DFT results

wurtzite AlAs (space group P63mc); PET-OMat-S+D3(BJ) (machine-learned potential); volume per atom: 22.8 Å3/atom [observed: AlAs (F-43m): volume 22.67 Å³/atom (diffraction)]
In2AlGaSe6 (space group P1), at 6 gigapascals; r2SCAN+D3(BJ)-ATM; volume per atom: 23.7 Å3/atom
β-cristobalite silica (space group I-42d), +3% strain applied along the [100] axis; DFT (r2SCAN); volume per atom: 15.6 Å3/atom [observed: unstrained SiO2 (P3121): volume 12.62 Å³/atom (diffraction)]
Au3Ag3Sn2 (space group P-6m2); AM05; volume per atom: 18.3 Å3/atom
SrRhCoAs2 (space group I-4m2); DFT (r2SCAN); volume per atom: 19.0 Å3/atom
CoRu7 (space group Fm-3m); PET-OMat-S (machine-learned potential); volume per atom: 13.4 Å3/atom
HfCuSn (space group P4/nmm); optPBE-vdW; volume per atom: 19.1 Å3/atom
MgRhPdZn (space group F-43m); rSCAN; volume per atom: 14.2 Å3/atom
AgAuSn8 (space group C222); MS-B86bl; volume per atom: 25.4 Å3/atom
SrPdCu4 (space group P-6m2); vdW-DF-cx; volume per atom: 16.1 Å3/atom
SrRhF6 (space group R-3); hybrid DFT (HSE06) (remark: doubtful: it relaxed to a cell whose proportions differ from the given one's by over 8%); volume per atom: 18.2 Å3/atom
wurtzite cadmium selenide (space group P6_3mc), at 4 gigapascals; r2SCAN+D4; volume per atom: 26.9 Å3/atom [observed: CdSe (P63mc) at ambient pressure: volume 28.05 Å³/atom (diffraction)]
NiAu3In2 (space group P-3m1); PET-OMat-S (machine-learned potential); volume per atom: 18.1 Å3/atom
MnAgZnIn (space group P4mm); HISS; volume per atom: 18.0 Å3/atom
SrCuP (space group F-43m); DFT (r2SCAN); volume per atom: 23.3 Å3/atom
GaAl2B2N5 (space group R3m); DFT-PBEsol; volume per atom: 8.8 Å3/atom